Computed values

aluminum was studied in DFT-PBE, where its aggregate compressional wave velocity V_P equals 6.717 km s⁻¹, its aggregate shear-wave velocity V_S equals 3.477 km s⁻¹ and its Debye temperature (elastic) equals 455.8 K. Measurements on it find a longitudinal speed of sound of 6.4 km/s (plate (bulk) velocity), a transverse speed of sound of 3111 m/s (293 K) and a Debye temperature of 390 K (fcc, 298 K).

Within MACE-MPA-0 (machine-learned potential), D022 NbGa3 is found to have a V/N of 15.8 Å3/atom. Experimentally, it has a volume of 15.65 Å³/atom (293 K, diffraction).